First-principles data

trigonal Mg6O4SeS (P-3m1) by PBEsol → formation energy -2.06 eV per atom
HfSiS (P4/nmm) by PBEsol → elastic constant C44 97.03 GPa, Poisson's ratio (Hill average) 0.224, longitudinal speed of sound in a polycrystal 5.849 km/s, transverse speed of sound in a polycrystal 3.490 km/s, elastic Debye temperature 454.7 K
orthorhombic SnTi2Ba3O9 (Cmmm), +1% biaxial strain in the (001) plane by PBE → lattice constant a 5.827 Å, lattice constant b 17.48 Å, lattice constant c 4.068 Å, density 6.174 g/cm³, mean distance to the nearest neighbour 2.185 Å, shortest distance from O to its first shell of neighbours 2.002 Å
LaNi2Ge2 (I4/mmm), at 8 GPa by r2SCAN → calculated band gap 0.00 eV; vs experiment: LaNi2Ge2 (I4/mmm) at ambient pressure: band gap = 0 eV (a metal, no gap)
cubic SnNiAg2 (F-43m) by PBEsol → volume 16.1 Å³ per atom
tetragonal Zr2Hf5C7 (I4/mmm), -3% biaxial strain in the (001) plane by PBEsol → density of states within about 0.4 eV of the Fermi level 0.149 states/eV per atom, energy relative to the unstrained cell 46.38 meV/atom, mean in-plane stress, positive in tension -21.34 GPa
rutile HfO2 (P42/mnm) by PBE → formation energy -3.60 eV per atom; vs experiment: HfO2 (monoclinic, P21/c): formation enthalpy = -1144.7 kJ/mol (298 K)
ferberite (iron tungstate), +1.6% uniaxial strain along [001], other dimensions held by PET-OMat-S (machine-learned potential) → energy relative to the unstrained cell 2.267 meV/atom, uniaxial stress, positive in tension 3.769 GPa